Computed values

tetragonal TlAlF4 (thallium tetrafluoroaluminate) (P4/mmm, #123), -1.5% uniaxial strain parallel to [001] by PET-OMAD-S (machine-learned potential) => ΔE vs. the undeformed cell 0.836 meV per atom, σ (uniaxial, tension positive) -1.248 GPa
orthorhombic InGaAl4P6 (C222, #21), +0.75% uniaxial strain parallel to [010] by GLLB-SC (remark: doubtful) => electron effective mass 0.38 mₑ
3C-carborundum, (110) biaxial strain, ε = -1.5% by PET-OMat-S (machine-learned potential) => ΔE vs. the undeformed cell 8.121 meV per atom, average in-plane normal stress (+ tensile, − compressive) -8.514 GPa
tetragonal Cd2HgTe3 (I-4m2, #119) by PET-OMat-S (machine-learned potential) => volume per atom 36.6 Å³ per atom
magnesium metagermanate ilmenite by DFT (LDA) => calculated minimum direct energy gap 4.350 eV [expt.: MgGeO3 (Pbca): optical gap = 5.68 eV (polycrystal, 295 K, diffuse reflectance)]
hexagonal vanadium disilicide by DFT-PBE => crystallographic density Dx 4.642 g/cm3, average distance from each atom to its closest neighbor 2.489 angstrom, lattice parameter along the a axis 4.567 angstrom, c 6.363 angstrom, average nearest-neighbor distance at the 10-coordinate V site 2.584 angstrom [expt.: density = 4.71 g/cm³ (C40, calculated from X-ray cell), a = 4.571, c = 6.372 Å]
tetragonal BaAl2HfO6 (P4/mmm, #123), 2.5 GPa by revTPSS => volume per atom 10.3 Å³ per atom
orthorhombic RuCoPtSi6 (Imm2, #44), (100) biaxial strain, ε = -0.5% by DFT-PBE => average DOS within approximately ±0.2 eV of the Fermi level 0.360 states/eV per atom, ΔE vs. the undeformed cell 0.451 meV per atom, average in-plane normal stress (+ tensile, − compressive) -0.958 GPa
orthorhombic ZnTiNiO4 (Imma, #74) by hybrid DFT (HSE06) => calculated band-gap energy 2.58 eV
monoclinic In2Ga2PSbAs2 (C2, #5), 2 GPa by DFT-PBE => lattice parameter along the a axis 13.16 angstrom, lattice parameter b 5.968 angstrom, c 5.970 angstrom, crystallographic density Dx 5.311 g/cm3, average distance from each atom to its closest neighbor 2.481 angstrom, d_min(Sb–first shell) 2.633 angstrom
tetragonal ordered FeS0.5Se0.5 (P4mm, #99) by rev-vdW-DF2 => enthalpy of formation -0.46 eV atom⁻¹
cubic Sr2PbSnO6 (Fm-3m, #225) by hybrid DFT (HSE06) => calculated band-gap energy 1.31 eV
orthorhombic Ba2MnPAs (Cmc2_1, #36) by DFT-PBE => volume per atom 30.3 Å³ per atom
Sb2Te3 (antimony tritelluride), nanosheet, strained -0.5% along both in-plane axes by DFT (LDA) => valence band maximum below the vacuum level 5.05 eV
tetragonal ordered Hf0.5Zr0.5O2 (P-4m2, #115), +3% uniaxial strain parallel to [110] by SCAN (remark: doubtful) => hole effective mass mh* harmonically averaged over directions 1.462 mₑ
CdZnSi2O6 (R3) by HSE06@PBE => calculated minimum direct energy gap 4.901 eV